r2SCAN gives Sr4PdAu3 (space group Pmm2) a formation enthalpy of -0.78 eV per atom.
PBEsol predicts that TiCo<sub>2</sub>Ge (space group No. 131) has an electronic density of states near the Fermi level (within about 0.4 eV) of 0.922 states/eV per atom, a spin polarization P close to the Fermi level of -0.86 %, a highest Γ-point phonon frequency of the simulation cell of 322.8 1/cm, a highest spin magnetic moment among all atomic sites of 0.744 μ_B and an E − E(Fm-3m ordering) of 182.0 meV atom⁻¹.
r2SCAN predicts that C<sub>13</sub>H<sub>11</sub>Br<sub>2</sub>N<sub>2</sub>Sb (space group No. 8) has a volume per atom of 13.1 Å3/atom. Measurements on it find a volume of 12.23 Å³/atom (120 K, diffraction).
PBEsol gives VAu<sub>2</sub> (space group No. 63) ((001) in-plane biaxial strain of -1.5%, no out-of-plane cell relaxation) a magnetic moment of 0.00 Bohr magnetons per atom.
r2SCAN predicts that NbV<sub>2</sub>CrN<sub>4</sub> (space group No. 65) has a volume per atom of 9.6 Å3/atom.
HSE06 gives CsNaPo (space group P4/nmm) a formation enthalpy of -1.04 eV per atom.
r2SCAN predicts that ZrNi<sub>2</sub>Zn<sub>3</sub> (space group No. 191) has an a of 4.882 angstrom, a c of 4.080 angstrom, a crystal density of 7.982 g/cm3 and a ⟨d<sub>NN</sub>⟩ of 2.517 angstrom.
LDA gives C<sub>18</sub>H<sub>4</sub>F<sub>4</sub>N<sub>4</sub>S<sub>4</sub> (space group No. 2) (pressure: 3 GPa) a directionally averaged hole effective mass (harmonic mean) of 1.430 m_0.